DFT results

InGaAsP [P-4m2], +0.75% uniaxial strain along [001] by r2SCAN-L → calculated min. direct gap 0.580 eV
cubic perovskite BaMoO3 [#221], uniaxial strain ∥ [111]: -3%, transverse dimensions constant by LAK → density of states within about 0.2 eV of the Fermi energy 0.399 states/eV per atom, strain-induced change in total energy 12.50 meV atom⁻¹, stress along the uniaxial loading direction (positive for tension) -9.706 GPa
MgZnO2 [#59], (100) biaxial strain, ε = +3% by LDA → calculated min. direct gap 2.477 eV [measured: MgZnO2 (alloy, P63mc): band gap 4.5 eV (film)]
V3In [#223], at 6 GPa by PBEsol → volume per atom 14.3 A^3/atom
Zr2AlIn [Pmmm] by PET-OMAD-S (machine-learned potential) → volume per atom 20.0 A^3/atom
CuIr2 [P-3m1] by HSE06 → volume per atom 13.4 A^3/atom
In4AlGaP4Sb2 [#1], keeping the In4AlGaAs4Sb2 lattice by TASK → calculated min. direct gap 0.719 eV
IBr [#14], at 3 GPa by rVV10 → longest I bond length in the first coordination shell 2.962 Å, volumetric strain -12.65 %
Cu2HgIn2Se3S2 [#8] by PBEsol+D3 (remark: doubtful: the gap is so narrow that the bands may be crossed or inverted) → calculated band gap 0.11 eV
Sc2AlN3 [I4/mmm] by TM → volume per atom 10.5 A^3/atom
Sr2MnO4 [I4/mmm], +2.4% biaxial strain in the (100) plane by PBEsol (remark: not the ground state) → frequency of the lowest Γ-point optical mode (negative values denote imaginary frequencies) -128.2 1/cm
MgTi5 [#187], at 10 GPa by HSE06 (remark: without LO-TO splitting) → highest phonon wavenumber at q = 0 (without LO–TO splitting) 329 1/cm